{"compound": "Mg2GeSiO6", "space_group": "Cc", "system": "+3% shear strain between [100] and [010]", "method": "PBE+D3(BJ)", "hole mass (harmonic mean over directions) [m_e]": 3.836}
{"compound": "bismuthinite (bismuth sulfide)", "space_group": "No. 62", "system": "at the lattice parameters of Bi2Se3", "method": "r2SCAN+rVV10", "calculated smallest direct gap [eV]": 1.644, "experiment": "Bi2S3 (Pnma): smallest direct gap 1.7 eV (electrodeposited film)"}
{"compound": "In3P2As", "space_group": "P3m1", "method": "SevenNet-l3i5 (machine-learned potential)", "formation energy [eV per atom]": -0.23}
{"compound": "Heusler MnCo2Si", "space_group": "Fm-3m", "method": "WC", "density of states within about 0.2 eV of the Fermi level [states/eV per atom]": 0.309, "mean Fermi velocity [10⁵ m/s]": 5.057, "spin polarisation near the Fermi level [%]": 99.07, "largest spin moment on one atom [μB]": 2.878, "experiment": "ordered moment 3.57 μB (Heusler, for Mn)"}
{"compound": "In3Ga2Sb2As3", "space_group": "No. 160", "method": "revPBE+D3(BJ)", "remark": "doubtful: it includes the strain energy of another functional's geometry", "formation energy [eV per atom]": -0.06}
{"compound": "Li2TaNbAs2Cl2", "space_group": "No. 187", "method": "r2SCAN+D3(BJ)+SOC", "density of states within about 0.4 eV of the Fermi level [states/eV per atom]": 0.559}
{"compound": "SrMg2FeH8", "space_group": "No. 164", "method": "PET-OMat-S (machine-learned potential)", "volume [Å³ per atom]": 9.6}
{"compound": "InOCl", "system": "sheet, +1.2% biaxial strain in its plane", "method": "PBE+D3(BJ)", "calculated band gap [eV]": 2.49}
{"compound": "W2Mo5", "space_group": "No. 12", "system": "-1.5% axial strain along [001] at fixed cross-section", "method": "LDA", "density of states within about 0.2 eV of the Fermi level [states/eV per atom]": 0.569}
{"compound": "wurtzite indium nitride", "space_group": "No. 186", "system": "+3% axial strain along [0001] at fixed cross-section", "method": "GGA-PBE", "lowest optical phonon at the zone centre (negative if imaginary) [cm⁻¹]": 84.33}
{"compound": "Li2Ni3TeO8", "space_group": "No. 166", "method": "PBE+U", "volume [Å³ per atom]": 10.7}
{"compound": "SnGe", "space_group": "No. 166", "method": "revTPSS", "density of states within about 0.2 eV of the Fermi level [states/eV per atom]": 0.178, "mean Fermi velocity [10⁵ m/s]": 5.416}
{"compound": "MgZn2O3", "space_group": "No. 8", "system": "biaxial ε∥ = -2%, (001) plane", "method": "LDA", "electron effective mass [electron masses]": 0.23}
{"compound": "Li6O2ClI", "space_group": "No. 123", "method": "MACE-MPA-0 (machine-learned potential)", "remark": "without LO-TO splitting", "highest zone-center phonon [cm⁻¹]": 556}
{"compound": "SiCO4", "space_group": "No. 65", "method": "PBE+D3(BJ)", "remark": "without LO-TO splitting", "highest zone-center phonon [cm⁻¹]": 995}
{"compound": "ZnSO4", "space_group": "I-4", "method": "PET-OMat-S (machine-learned potential)", "volume [Å³ per atom]": 15.9, "experiment": "ZnSO4 (Pnma): volume 11.48 Å³/atom (diffraction)"}
{"compound": "TaNbN2", "space_group": "No. 44", "method": "GGA-PBEsol", "remark": "doubtful", "mean electronic relative permittivity": 22.78, "long-wavelength refractive index (mean over directions)": 4.773}
{"compound": "La2Al3In", "space_group": "Pmm2", "system": "+2% biaxial strain in the (001) plane, other dimensions held", "method": "GGA-PBEsol", "mean distance to the nearest neighbour [Å]": 2.896, "shortest distance from In to its first shell of neighbours [Å]": 2.767, "longest distance from In to its first shell of neighbours [Å]": 2.781}
{"compound": "hcp magnesium", "system": "relaxed from hcp", "method": "GGA-PBEsol", "volume [Å³ per atom]": 22.5, "experiment": "volume 23.79 Å³/atom (diffraction)"}
{"compound": "2H-lead iodide", "system": "ε_biax = -3.6% in the (0001) plane, all other strains zero", "method": "MS2", "electron effective mass [electron masses]": 0.32}
{"compound": "In6Ga6TeS2Se9", "space_group": "No. 157", "system": "biaxial ε∥ = +1.2%, (0001) plane", "method": "PBE+D3(BJ)", "strain normal to the (0001) plane [%]": -0.673}
{"compound": "wurtzite cadmium telluride", "method": "HSE06@PBE", "calculated band gap [eV]": 1.48, "experiment": "CdTe (P63mc): band gap 1.47 eV (film, UV-Vis absorption)"}
{"compound": "CaZnCl4", "system": "atomically thin sheet, biaxially strained in plane by +0.75%", "method": "r²SCAN", "ionization energy [eV]": 8.31}
{"compound": "GaS (gallium(II) sulfide)", "system": "atomically thin sheet, uniaxial strain of +1% in the sheet plane, transverse to the shortest primitive vector", "method": "PBE+D3(BJ)", "energy relative to the unstrained cell [meV/atom]": 0.592, "uniaxial stress, positive in tension [N/m]": 0.809}